{"compound": "AlAsIn2Sb2", "space_group": "Imm2", "system": "(010)-oriented surface, film 19.8 angstroms in thickness", "method": "DFT-PBEsol", "ionization potential [eV]": 4.59}
{"compound": "B2 AlRu", "space_group": "Pm-3m", "system": "neutral vacancy on the Al sublattice, supercell size: 32 atoms", "method": "DFT-PBEsol", "density of states within about 0.4 eV of the Fermi level [states/eV per atom]": 0.842}
{"compound": "In4Sb3As", "space_group": "P-43m", "system": "Sn substituting for In, 12.5% Sn", "method": "DFT-r2SCAN", "lattice constant a [Å]": 6.485, "mean distance from the doped site to its 4 nearest neighbours [Å]": 2.837, "change in volume per atom [%]": 1.650}
{"compound": "hafnium titanium silicide HfTiSi4", "space_group": "F222", "system": "substitutional Zr impurity at the Hf site, 1 out of 6", "method": "DFT-PBEsol", "substitution energy [eV]": -0.09}
{"compound": "Pb2SSe", "space_group": "P2/m", "system": "(110)-oriented surface, film 11.0 angstroms in thickness", "method": "DFT (LDA)", "ionization potential [eV]": 4.85}
{"compound": "As2GaIn2Sb", "space_group": "P3m1", "system": "neutral As interstitial, vs. pure elements, 36 atoms/cell", "method": "PET-OMat-S (machine-learned potential)", "formation energy [eV]": 2.03}
{"compound": "manganese cobalt nickel phosphide Mn2CoNiP2", "space_group": "P2_1/m", "system": "(010)-oriented surface, film 5.1 angstroms in thickness", "method": "revPBE", "remark": "doubtful: it includes the strain energy of another functional's geometry", "surface energy [J/m2]": 1.81}
{"compound": "dhcp Co", "system": "(0001)-oriented surface, film 9.9 angstroms in thickness", "method": "DFT-PBE", "work function [eV]": 5.07, "expt.": "Co (hcp, P63/mmc): work function 5.1 eV ((0001) face, 300 K, photoemission)"}
{"compound": "B4C4CaPb", "space_group": "I422", "system": "(100)-oriented surface, film 8.1 angstroms in thickness", "method": "DFT-PBE", "surface energy [J/m2]": 1.89}
{"compound": "AsBrZr", "space_group": "P3m1", "system": "2D slab, 1-layer", "method": "PBE+D3(BJ)", "remark": "doubtful", "electron affinity [eV]": 4.38}
{"compound": "FLi2MnO2", "space_group": "Cc", "system": "(010)-oriented surface, film 4.4 angstroms in thickness", "method": "DFT-PBEsol", "largest spin moment on one atom [μB]": 2.827}
{"compound": "r-BN", "space_group": "R3m", "system": "sheet, 3 layers", "method": "r2SCAN+rVV10", "remark": "doubtful", "ionization potential [eV]": 5.86}
{"compound": "rutile HfO2", "system": "(001)-oriented surface, film 8.0 angstroms in thickness", "method": "HSE03", "theoretical band gap [eV]": 4.30, "expt.": "bulk HfO2 (phase not stated): band gap 5.65 eV (indirect)"}
{"compound": "layered LiO2Ti", "system": "(11-20)-oriented surface, film 8.6 angstroms in thickness", "method": "DFT-PBE", "remark": "doubtful: it includes the strain energy of another functional's geometry", "surface energy [J/m2]": 1.52}
{"compound": "barium hafnium zirconium oxide Ba3HfZr2O9", "space_group": "P2/m", "system": "neutral Hf-on-Zr antisite defect, vs. pure elements, 30 atoms/cell", "method": "MACE-MPA-0 (machine-learned potential)", "formation energy [eV]": -0.72}
{"compound": "Ge3N8Si2Zr", "space_group": "Imm2", "system": "substitutional Bi impurity at the Ge site (6-fold site), 1 out of 6", "method": "DFT (LDA)", "remark": "doubtful: it includes the strain energy of another functional's geometry", "substitution energy [eV]": 5.05}